Calculated properties

| Formula | Symmetry | System | Functional | Remark | Atomic volume [Å^3/atom] | measured |
|---|---|---|---|---|---|---|
| Re3B | Cmcm | ε_biax = -2.25% in the (001) plane | DFT-LDA | - | 12 | unstrained Re3B (Cmcm): volume = 12.21 Å³/atom (diffraction) |
| Mg4Zn3O7 | R-3m | ε_biax = +2.4% in the (0001) plane | r2SCAN meta-GGA | - | 10 | - |
| MgGeO2 | P4mm | at 1 GPa | r2SCAN+rVV10 | - | 14 | - |
| CdZnSSe | Pmm2 | ε_biax = -0.8% in the (001) plane | Stillinger-Weber (force field) | - | 24 | - |
| LiPbAlBi2 | Pmmm | - | DFT-LDA | - | 30 | - |
| B2 IrAl | - | - | AM05 | - | 13 | - |
| HfZrCl8 | P2 | ε_biax = +0.5% in the (001) plane | PBE+D3(BJ) | - | 28 | - |
| zirconium silicon telluride | P4/nmm | ε_biax = +1% in the (100) plane | r2SCAN+rVV10 | - | 23 | unstrained ZrSiTe (P4/nmm): volume = 21.58 Å³/atom (diffraction) |
| Ge3Si13 | Cm | - | DFT (PBE) | - | 21 | - |
| Ge7Si | Pmm2 | ε_biax = +1.5% in the (100) plane | GFN1-xTB (tight binding) | - | 25 | - |
| LaH2F | P6/mmm | -1% uniaxial strain along [11-20] | MS2 | - | 17 | - |
| GeSiO4 | Fmmm | external pressure of 4 GPa | PET-OMat-S+D3(BJ) (machine-learned potential) | - | 19 | - |
| SnGe2Si3N8 | C2 | - | SevenNet-0 (machine-learned potential) | - | 11 | - |
| CdZn4Se5 | I-4m2 | - | Stillinger-Weber (force field) | - | 24 | - |
| PdCo3GeSi3 | Pm | - | SevenNet-l3i5 (machine-learned potential) | doubtful: it relaxed to a cell whose proportions differ from the given one's by over 8% | 13 | - |
| InGaN2 | P3m1 | -4.5% uniaxial strain along [1-100] | MACE-MPA-0 (machine-learned potential) | - | 14 | - |
| LiBiTi2O6 | R3 | ε_biax = +1.5% in the (0001) plane | DFT (PBEsol) | - | 12 | - |
| Zn4SSeTe2 | Pm | external pressure of 0.5 GPa | PET-OMAD-S (machine-learned potential) | - | 24 | - |
| RuCo2Ni2Si10 | I4mm | external pressure of 8 GPa | GFN1-xTB (tight binding) | - | 14 | - |
| lithium thiophosphate | I-42m | +1% strain applied along the [110] axis | PET-OMat-S (machine-learned potential) | - | 20 | - |
| WTi2SnS8 | C2/m | - | GFN1-xTB (tight binding) | - | 19 | - |
| SrAl2PbO6 | P4/mmm | - | r2SCAN+rVV10 | - | 11 | - |
| magnesium aluminate | R3m | - | DFT (PBE) | - | 10 | MgAl2O4 (Fd-3m): volume = 9.45 Å³/atom (diffraction) |
| TaNbO5 | C2/m | C2/m-ordered, unlike-pair fraction 0% | DFT (PBE) | - | 18 | - |